Calculated properties

| crystal | space group | system | theory | remark | calculated lowest direct band-gap energy E_dir [eV] | experiment |
|---|---|---|---|---|---|---|
| (010)-oriented Te surface | P2_12_12_1 | 17.0 Å film | WC | doubtful | 0.632 | bulk Te (hexagonal, P3121): band gap 0.34 eV |
| (100)-oriented YCuS2 surface | Pnma | 6.6 Å film | HSE | - | 3.149 | - |
| SrTa2O6 | P-31m | (11-20) surface, 7.9 Å film | HISS | - | 6.664 | bulk SrTa2O6 (orthorhombic, Pnma): band gap 4.4 eV |
| (100)-oriented BeCdSe2 surface | Pmn2_1 | 7.8 Å film | HSE | - | 3.118 | - |
| (010)-oriented RbC surface | Pnma | 11.7 Å film | HISS+SOC | - | 3.653 | - |
| In2GaAlS6 | C2/c | - | GGA-PBEsol | - | 1.260 | - |
| Bi2Sb2S3Te3 | P2/m | sheet, 3 layers | HSE06+D3 | - | 0.525 | - |
| MgZn3O4 | Cmcm | (110) surface, 11.0 Å film | HSE12s | - | 3.555 | Mg0.25Zn0.75O (alloy, wurtzite, P63mc): band gap 3.8 eV (film, 300 K, optical absorption) |
| (110)-oriented Al2SiTe surface | I-42d | 10.5 Å film | DFT-LDA | - | 0.776 | - |
| (110)-oriented Hg2STe surface | I-42d | 4.4 Å film | PBEsol+D3(BJ) | - | 1.429 | - |
| (110)-oriented Mg2NF surface | I4_1/amd | 4.4 Å film | r²SCAN | - | 0.417 | - |
| Pt3TeS4Se | R3 | - | vdW-DF-cx | - | 0.576 | - |
| Sr2ZnNBi | P2_1/m | - | GGA-PBEsol | doubtful: the gap is so narrow that the bands may be crossed or inverted | 0.105 | - |
| Ag2SiSe3 | Cmc21 | - | HSE | - | 1.821 | - |
| AgInSeTe | Cc | - | sX-LDA | - | 0.763 | - |
| InGaN2 | - | (100)-cut slab, about 8 Å thick ({11-20} on the underlying hexagonal axes), with Y for the outermost In | vdW-DF3-opt2 | - | 0.975 | - |
| (010)-oriented B4P2AsSb surface | Cm | 5.0 Å film | HSE | - | 0.618 | - |
| (10-11)-oriented SrAg2Te2 surface | P-3m1 | 10.6 Å film | HSE | - | 1.961 | - |
| HPbOI | C2/m | free-standing 2D crystal, 1 layer | HSE | - | 3.601 | - |
| (110)-oriented Rb3CoH6 surface | Fm-3m | 8.9 Å film | GGA-PBEsol | - | 0.845 | - |
| (11-20)-oriented Cd2Zn3STe4 surface | R3m | 6.5 Å film | HSE | - | 2.513 | - |
| LaPTe | - | (010)-cut slab, about 8 Å thick (on the ordered crystal's own axes), with Se for the outermost Te | HISS+SOC | - | 0.419 | - |
| Tl5BiTe4 | - | (110)-cut slab, about 9 Å thick (on the ordered crystal's own axes) | HSE12s | - | 1.245 | - |
| (100)-oriented BaAlSiF surface | P4/nmm | 12.6 Å film | r2SCAN+SOC | doubtful: the gap is so narrow that the bands may be crossed or inverted | 0.067 | - |